Sc3Cu2Hg (P4/mmm, No. 123)
functional: BEEF-vdW
volume: 19.1 Å³ per atom

Ti2CoMg (F-43m, No. 216)
functional: DFT (LDA)
volume: 14.3 Å³ per atom

Ni3GeSi2 (Pmm2)
functional: DFT (PBEsol)
volume: 11.8 Å³ per atom

SrCd5P4 (P-3m1)
functional: MACE-MPA-0 (machine-learned potential)
volume: 23.4 Å³ per atom

Sc4SnSe3 (Cmmm, No. 65)
functional: DFT (PBEsol)
volume: 20.9 Å³ per atom

CuCoVO4 (Cmcm, No. 63)
functional: PBE+U
volume: 11.4 Å³ per atom

TiGeSe (P4/nmm), +1% uniaxial strain along [100]
functional: DFT (r2SCAN)
volume: 17.2 Å³ per atom

Sc3IrZn2 (I4/mmm, No. 139), ordered I4/mmm structure with 67% unlike-atom pairs
functional: DFT (r2SCAN)
volume: 17.7 Å³ per atom

Rb2CoF6 (Fm-3m, No. 225), -2.4% axial strain in the [001] direction
functional: DFT (r2SCAN)
volume: 16.8 Å³ per atom
experimental value: unstrained Rb2CoF6 (Fm-3m): volume = 16.82 Å³/atom (diffraction)

Re3Pt12Cu (P4/mmm, No. 123)
functional: DFT (PBEsol)
volume: 14.7 Å³ per atom

TaPt2Ni (I4/mmm, No. 139), +1% axial strain in the [001] direction
functional: MACE-MPA-0 (machine-learned potential)
volume: 14.9 Å³ per atom

SbSeBr (P3m1, No. 156), ordered P3m1 structure with 12% unlike-atom pairs
functional: r2SCAN+D3(BJ)
volume: 29.6 Å³ per atom

Li12As2BiP (Imm2, No. 44), -1.2% axial strain in the [010] direction
functional: DFT (r2SCAN)
volume: 16.5 Å³ per atom

Hf2VS6 (R-3, No. 148), pressure: 2 GPa
functional: r2SCAN+D3(BJ)
volume: 19.6 Å³ per atom

Sb4Te4Se3S (P1), -2% uniaxial strain along [010]
functional: DFT (PBEsol)
volume: 28.5 Å³ per atom

ScInBr6 (Fm-3m)
functional: MS2
volume: 37.5 Å³ per atom

Pd4AuIn (C2/m, No. 12)
functional: DFT (PBEsol)
volume: 15.7 Å³ per atom

Pb4HgS3Se2 (I4/mmm, No. 139)
functional: MACE-MPA-0 (machine-learned potential)
volume: 28.0 Å³ per atom

Li8Se3SO16 (P2, No. 3)
functional: hybrid DFT (HSE06)
volume: 11.9 Å³ per atom

ErOF (R-3m, No. 166), +2% equibiaxial strain in (0001)
functional: PET-OMat-S (machine-learned potential)
volume: 13.3 Å³ per atom

AlF3 (Pm-3m)
functional: DFT (PBEsol)
volume: 11.7 Å³ per atom
experimental value: AlF3 (R-3c): volume = 10.90 Å³/atom (diffraction)

La5Sn2O12 (C2/m)
functional: DFT (r2SCAN)
volume: 15.9 Å³ per atom

Ca6Cd2N (Fm-3m, No. 225), -0.5% equibiaxial strain in (111)
functional: DFT (PBEsol)
volume: 27.4 Å³ per atom

NbPd2 (Immm, No. 71), pressure: 12 GPa
functional: HSE12s
volume: 14.6 Å³ per atom